When C6H4F8N2P4 in P-1 is calculated with r2SCAN+rVV10, the calculated minimum direct band gap is 4.38 eV.
We ran r2SCAN+rVV10 on La2Se3 in R-3c and found that its calculated minimum direct band gap is 2.74 eV. In experiments on La2Se3 (I-43d), the band gap is 2.3 eV.
We ran HSE06 on RbLi2F3 in I4/mmm and found that its calculated minimum direct band gap is 9.66 eV and its calculated band-gap energy (incl. SOC) is 9.48 eV.
We ran HSE06 on CrAgF5 in C2/m and found that its calculated minimum direct band gap is 2.17 eV.
When NaAc5S8 in I-4 is calculated with HSE06, the calculated minimum direct band gap is 3.18 eV, the calculated band-gap energy (incl. SOC) is 3.06 eV and the calculated smallest same-k valence-to-conduction gap with SOC is 3.06 eV.
We ran HSE06 on Ag2Ba2S3 in C2/m and found that its calculated minimum direct band gap is 2.20 eV and its calculated band-gap energy (incl. SOC) is 2.15 eV.
When AuMnRbS2 in Cmme is calculated with HSE06, the calculated minimum direct band gap is 2.44 eV and the calculated band-gap energy (incl. SOC) is 2.21 eV.
We ran HSE06 on PtFr2H2 in I4/mmm and found that its calculated minimum direct band gap is 2.07 eV, its calculated band-gap energy (incl. SOC) is 1.79 eV and its calculated smallest same-k valence-to-conduction gap with SOC is 1.81 eV.
We ran HSE06 on Re4Ge7 in P-4c2 and found that its calculated minimum direct band gap is 1.36 eV, its calculated band-gap energy (incl. SOC) is 1.25 eV and its calculated smallest same-k valence-to-conduction gap with SOC is 1.25 eV.
When CuCeRaS3 in Cmcm is calculated with HSE06, the calculated minimum direct band gap is 2.40 eV.
When Ba5Ru2O9Br2 in P63/mmc is calculated with HSE06, the calculated minimum direct band gap is 2.85 eV.
We ran HSE06 on MnInF3 in Ama2 and found that its calculated minimum direct band gap is 3.33 eV.
When cassiterite (SnO2) is calculated with GW (G0W0 from r2SCAN), the calculated minimum direct band gap is 3.31 eV, the quasiparticle renormalization factor Z at the VBM is 0.77, the quasiparticle weight at the conduction band minimum is 0.84, the calculated band-gap energy (incl. SOC) is 3.31 eV and the calculated smallest same-k valence-to-conduction gap with SOC is 3.31 eV. When it is measured, the band gap is 3.8 eV (rutile, powder, UV-vis-NIR diffuse reflectance) and the band gap is 3.3 eV (powder, diffuse-reflectance absorption edge).
We ran HSE06 on LiCs2AsS4 in Cmc2_1 and found that its calculated minimum direct band gap is 3.04 eV and its calculated band-gap energy (incl. SOC) is 2.99 eV.
When Np2TlK3O9 in P-3m1 is calculated with HSE06, the calculated minimum direct band gap is 3.28 eV.
We ran HSE06 on C8H14K2O12 in P21/c and found that its calculated minimum direct band gap is 6.22 eV and its calculated band-gap energy (incl. SOC) is 6.16 eV.
We ran HSE06 on ordered Cs0.75Na0.25Ge in Cmcm and found that its calculated minimum direct band gap is 1.77 eV and its calculated band-gap energy (incl. SOC) is 1.59 eV.
When BeNa2GeSe4 in I-4 is calculated with HSE06, the calculated minimum direct band gap is 2.98 eV and the calculated band-gap energy (incl. SOC) is 2.91 eV.
When Ti2Na2As2O in I4/mmm is calculated with HSE06, the calculated minimum direct band gap is 0.49 eV.
When C10H18CuN2O8 in P2_1/c is calculated with HSE06, the calculated minimum direct band gap is 3.49 eV.
When Cs2Se3 in Cmc21 is calculated with GW (G0W0 from r2SCAN), the calculated minimum direct band gap is 2.34 eV, the quasiparticle renormalization factor Z at the VBM is 0.74, the quasiparticle weight at the conduction band minimum is 0.77, the calculated band-gap energy (incl. SOC) is 2.26 eV and the calculated smallest same-k valence-to-conduction gap with SOC is 2.32 eV.
When α-TaBiO4 is calculated with HSE06, the calculated minimum direct band gap is 4.49 eV, the calculated band-gap energy (incl. SOC) is 4.19 eV and the calculated smallest same-k valence-to-conduction gap with SOC is 4.19 eV. Measurements on TaBiO4 (P-1) find a band gap of 2.77 eV (powder, UV-visible diffuse reflectance). Measurements on TaBiO4 (phase not stated) find a band gap of 2.7 eV.
We ran r2SCAN on Zn2NBr in Pnma and found that its calculated minimum direct band gap is 2.54 eV. When Zn2NBr (Pna21) is measured, the band gap is 3.28 eV.
We ran HSE06 on HfCsS3 in C2/c and found that its calculated minimum direct band gap is 2.73 eV, its calculated band-gap energy (incl. SOC) is 2.61 eV and its calculated smallest same-k valence-to-conduction gap with SOC is 2.74 eV.